First-principles data

Crystal; Space group; System; Theory; Result; measured
Sc4GeTe3; Cmmm; -; r2SCAN+rVV10; "density 5.45 g/cm³; energy above competing phases 13 meV/atom; cohesive energy 4.84 eV/atom; states at Fermi level 0.48 per eV per atom"; -
C40 NbSi₂; P6₂22, hexagonal; (10-12) surface; r2SCAN; work function 4.75 eV; NbSi2 (P6222): work function 4.2 eV
RbSr₃Cu₁₁AuO₁₆; Imm2, orthorhombic; -; r2SCANh; calculated band gap 0.76 eV; -
Na₃LuF₆; Ia-3, cubic; (1 1 1) surface; r2SCAN; ionization potential 7.53 eV; -
Sr₂CuVO₆; Fm-3m, cubic; -; r2SCAN; bulk modulus 168 GPa; -
RbB₅C; P3₁, trigonal; -; r2SCAN+rVV10; "density 3.48 g/cm³; cohesive energy 5.83 eV/atom"; -
low-temperature LaIr₂Si₂; -; -; r2SCAN; volume 17.7 Å³ per atom; volume 17.18 Å³/atom (diffraction)
ordered Hf₀.₅Ti₀.₅N; P4/mmm, tetragonal; -; r2SCAN; "density 9.90 g/cm³; energy above competing phases 46 meV/atom; cohesive energy 7.04 eV/atom; states at Fermi level 0.40 per eV per atom"; -